| Formula | Space group | System | Functional | Remark | Volume [Å³/atom] | measured |
|---|---|---|---|---|---|---|
| Mn3Zn | R-3m | - | DFT (LDA) | doubtful | 10.7 | - |
| CdAl4As2P2S | Pm, no. 6 | +0.75% biaxial strain parallel to (001) | DFT-HSE06 | - | 22.5 | - |
| Sc3HfCo4 | Pmmm, no. 47 | -1.5% biaxial strain parallel to (001) | DFT-PBEsol | - | 14.5 | - |
| Cs2NaSbO4 | I-4, no. 82 | - | B1WC | - | 21.2 | - |
| GeSi8C | R3m, no. 160 | -3% axial strain in the [11-20] direction | GFN1-xTB (tight binding) | doubtful: this method may have relaxed the cell to another structure than the given one | 20.3 | - |
| Al2SeS | P21/m, no. 11 | - | rev-vdW-DF2 | - | 23.6 | - |
| IrPd3Ge2Si2 | P4mm, no. 99 | - | DFT-PBEsol | - | 14.5 | - |
| NbV2P | Cmcm, no. 63 | -3% biaxial strain parallel to (001) | DFT-r2SCAN | - | 13.5 | - |
| Sr4AuZn3 | Pmm2, no. 25 | - | r²SCAN+rVV10 | - | 30.2 | - |
| Sc3InAlN5 | R3m, no. 160 | pressure: 2 GPa | PET-MAD-S 1.6 (machine-learned potential) | - | 10.8 | - |
| CsBe4As3 | P4/mmm | -3% uniaxial strain along [001] | DFT-r2SCAN | - | 18.5 | - |
| manganese(III) iodide | P63/mcm, no. 193 | parallel (FM) spin order | DFT (LDA) | - | 30.2 | - |
| BaNa2HfSe4 | I-42m, no. 121 | - | PET-OMAD-S (machine-learned potential) | - | 29.4 | - |
| ZnSiSb2 | Pna21 | - | DFT-PBEsol | - | 27.1 | - |
| MgHg3S2Se2 | R3m, no. 160 | - | SevenNet-l3i5 (machine-learned potential) | - | 27.9 | - |
| PtInPb | P4/nmm, no. 129 | - | DFT-r2SCAN | - | 23.8 | - |
| Li4Zn3 | P6/mmm | - | DFT-r2SCAN | - | 15.7 | - |
| B2 IrAl | Pm-3m | - | PET-MAD-S 1.6 (machine-learned potential) | - | 13.5 | - |
| C2N2Te2 | P212121, no. 19 | pressure: 1 GPa | PET-OMAD-S+D3(BJ) (machine-learned potential) | - | 20.2 | - |
| Ba2ZrTaO6 | Fm-3m, no. 225 | - | DFT-PBEsol | - | 14.0 | - |
| Cs2SiCl5Br | I4mm | - | mBEEF | - | 32.6 | - |
| UIr3B2 | P6/mmm, no. 191 | - | OFR2 | - | 13.4 | volume 13.24 Å³/atom (diffraction) |
| TiMoTaO6 | P-31c, no. 163 | -1.5% axial strain in the [11-20] direction | DFT-r2SCAN | - | 11.2 | - |
| Sn3Ge5 | P-43m, no. 215 | - | PET-OMat-S (machine-learned potential) | - | 28.5 | - |